Computed values

When N substituting for O (site 4 of 4) in monoclinic GeC$_3$O$_8$ (space group C2) (6.25% N-doped) is calculated with mBJ (remark: doubtful), the calculated widest gap near the Fermi level is 3.729 eV.
We ran HSE06 on a neutral N antisite on the P site in cubic Ga$_4$PN$_3$ (space group P$\bar{4}$3m) (supercell of 64 atoms) and found that its calculated widest gap near the Fermi level is 0.945 eV and its calculated gap between filled and empty levels is 0.945 eV.
We ran HSE06@PBE on orthorhombic bismuth sulfoiodide (space group Pnma) and found that its calculated widest gap near the Fermi level is 2.620 eV and its calculated gap between filled and empty levels is 2.620 eV. Experimentally, BiSI (Pnma) has a band gap of 1.63 eV (band-edge photoluminescence peak at room temperature).
We ran PBE on N substituting for O in cubic cesium aluminate (space group Fd$\bar{3}$m) (substituted fraction x = 1/16) and found that its calculated widest gap near the Fermi level is 3.207 eV and its calculated gap between filled and empty levels is 0.000 eV.
We ran LDA on Ca substituting for La in orthorhombic lanthanum aluminate (space group Imma) (25% Ca-doped) and found that its calculated widest gap near the Fermi level is 3.631 eV and its calculated gap between filled and empty levels is 0.000 eV. In the lab, undoped LaAlO3 (amorphous) shows a band gap of 5.6 eV.
We ran HSE06 on a neutral Bi antisite on the Sb site in a sheet of BiSbSeTe$_2$ (supercell of 20 atoms) and found that its calculated widest gap near the Fermi level is 1.139 eV and its calculated gap between filled and empty levels is 1.139 eV.
When trigonal Cd$_2$SSe (space group P3m1) is calculated with r2SCAN, the calculated widest gap near the Fermi level is 1.150 eV and the calculated gap between filled and empty levels is 1.150 eV.
When tetragonal K$_2$SbNbO$_6$ (space group P4/mmm) is calculated with PBE, the calculated widest gap near the Fermi level is 0.604 eV and the calculated gap between filled and empty levels is 0.604 eV.
When Si substituting for P (site 1 of 2) in SnP2O6 (space group R3) (25% Si) is calculated with r2SCAN+D3(BJ), the calculated widest gap near the Fermi level is 1.195 eV and the calculated gap between filled and empty levels is 0.837 eV.
We ran mBJ on Zn6S5Se (space group P3m1) and found that its calculated widest gap near the Fermi level is 3.130 eV and its calculated gap between filled and empty levels is 3.130 eV.
We ran PBEsol on C substituting for N (site 3 of 6) in trigonal InGaN$_2$ (space group P3m1) (substituted fraction x = 1/18) and found that its calculated widest gap near the Fermi level is 0.224 eV and its calculated gap between filled and empty levels is 0.000 eV. Experiment gives In0.5Ga0.5N (alloy, wurtzite, P63mc) a band gap of 1.75 eV (film, 295 K, optical absorption).
We ran HSE06 on rhombohedral Li$_2$ZrTeO$_6$ (space group R3) and found that its calculated widest gap near the Fermi level is 4.764 eV and its calculated gap between filled and empty levels is 4.764 eV. Experimentally, Li2ZrTeO6 (R3) has a band gap of 4.08 eV.
We ran PBE on a neutral As vacancy (site 4 of 4) in Ga5PAs4 (space group Cm) (30-atom cell) and found that its calculated widest gap near the Fermi level is 0.231 eV and its calculated gap between filled and empty levels is 0.000 eV. Experimentally, undoped GaP0.2As0.8 (alloy, F-43m) has a band gap of 1.65 eV (300 K, direct, electroreflectance).
When N substituting for O (site 1 of 8) in triclinic silica (space group P1) (substituted fraction x = 1/16) is calculated with PBE, the calculated widest gap near the Fermi level is 3.773 eV and the calculated gap between filled and empty levels is 1.121 eV. In the lab, SiO2 (P3221) shows an optical gap of 8.5 eV (the onset of absorption, not the exciton's peak, at 80 K, by optical absorption, on a single crystal).
When P substituting for C in hexagonal aluminum monoxycarbide (space group P$\bar{6}$m2) (substituted fraction x = 1/8) is calculated with LDA (remark: doubtful: the moment doesn't fit the electron count, so bands are partly filled on this k-mesh), the calculated widest gap near the Fermi level is 0.825 eV and the calculated gap between filled and empty levels is 0.000 eV.
When a neutral Si antisite on the Ge site in hexagonal Ge$_3$Si$_3$N$_8$ (space group P$\bar{6}$) (supercell of 28 atoms) is calculated with PBEsol, the calculated widest gap near the Fermi level is 3.147 eV and the calculated gap between filled and empty levels is 3.147 eV.
We ran PBE0@PBE on In substituting for Ga in GaAlO3 (space group R3c) (1 in 8) and found that its calculated widest gap near the Fermi level is 5.787 eV and its calculated gap between filled and empty levels is 5.787 eV. As measured, GaAlO3 (alloy, R-3c) has a band gap of 6.45 eV (film, XPS energy-loss onset).
When a neutral Se antisite on the Te site (site 2 of 4) in monoclinic SnGe$_4$SeTe$_4$ (space group Cm) (supercell of 30 atoms) is calculated with PBEsol (remark: doubtful: the k-points may have missed a band edge, or a crossing of bands), the calculated widest gap near the Fermi level is 0.673 eV and the calculated gap between filled and empty levels is 0.673 eV.
We ran HSEsol on a neutral Al self-interstitial in rhombohedral ScAlN$_2$ (space group R3m) (supercell of 28 atoms) and found that its calculated widest gap near the Fermi level is 2.585 eV, its calculated gap between filled and empty levels is 0.738 eV, its net spin moment of the cell is 1 μB and its largest spin moment on one atom is 0.215 μB.
We ran HSE06@PBE on NaKCl2 (space group P4/mmm) and found that its calculated widest gap near the Fermi level is 6.068 eV and its calculated gap between filled and empty levels is 6.068 eV.
We ran PBE0 on a neutral O vacancy (site 1 of 5) in orthorhombic MgLa$_2$GeO$_6$ (space group Pmm2) (supercell of 30 atoms) and found that its calculated widest gap near the Fermi level is 4.870 eV and its calculated gap between filled and empty levels is 4.870 eV.
We ran PBEsol on a neutral Ga vacancy in rhombohedral YGaO$_3$ (space group R32) (supercell of 40 atoms) and found that its calculated widest gap near the Fermi level is 3.293 eV and its calculated gap between filled and empty levels is 0.000 eV.
When Al substituting for Si (site 6 of 6) in rhombohedral TiSi$_6$C$_7$ (space group R3m) (5.56% Al-doped) is calculated with r2SCAN+rVV10, the calculated widest gap near the Fermi level is 0.706 eV and the calculated gap between filled and empty levels is 0.000 eV.
When CsRbTeBr6 (space group F-43m) is calculated with PBE+D3, the calculated widest gap near the Fermi level is 2.082 eV and the calculated gap between filled and empty levels is 2.082 eV.
We ran PBEsol on Pb substituting for Na (9-fold site) in hexagonal Na3Sb (space group P63/mmc) (1 in 18) and found that its calculated widest gap near the Fermi level is 0.578 eV and its calculated gap between filled and empty levels is 0.000 eV. Experimentally, Na3Sb (hexagonal, P63/mmc) has a band gap of 1.1 eV (n-type photocathode).
When a neutral Se vacancy in orthorhombic antimony selenoiodide (space group Pnma) (supercell of 24 atoms) is calculated with HSE06@PBE, the calculated widest gap near the Fermi level is 1.923 eV and the calculated gap between filled and empty levels is 1.923 eV. Measurements on undoped SbSeI (SbSI type, Pnma) find a band gap of 1.61 eV.
When trigonal Cd$_3$Zn$_3$SSe$_5$ (space group P3m1) is calculated with BLYP, the calculated widest gap near the Fermi level is 0.615 eV and the calculated gap between filled and empty levels is 0.615 eV.
We ran PBEsol on ScInGa2O6 (space group R3) and found that its calculated widest gap near the Fermi level is 2.824 eV and its calculated gap between filled and empty levels is 2.824 eV.
When ε-indium monoselenide is calculated with PBE0@PBE, the calculated widest gap near the Fermi level is 1.597 eV and the calculated gap between filled and empty levels is 1.597 eV. Measurements on it find a band gap of 1.31 eV (4 K, near-band-edge photoluminescence peak).
When tetragonal SnSi$_{11}$ (space group P$\bar{4}$m2) is calculated with GFN1-xTB (tight binding), the calculated widest gap near the Fermi level is 0.266 eV and the calculated gap between filled and empty levels is 0.266 eV.
We ran HSE06 on a neutral Si antisite on the Ge site (next to 4 Ge) in monoclinic Ge$_2$Si (space group Cm) (supercell of 30 atoms) and found that its calculated widest gap near the Fermi level is 1.144 eV and its calculated gap between filled and empty levels is 1.144 eV.
We ran revPBE on Bi substituting for Ge in orthorhombic SnGeSi$_2$O$_8$ (space group Cmmm) (substituted fraction x = 1/4) and found that its calculated widest gap near the Fermi level is 0.940 eV and its calculated gap between filled and empty levels is 0.000 eV.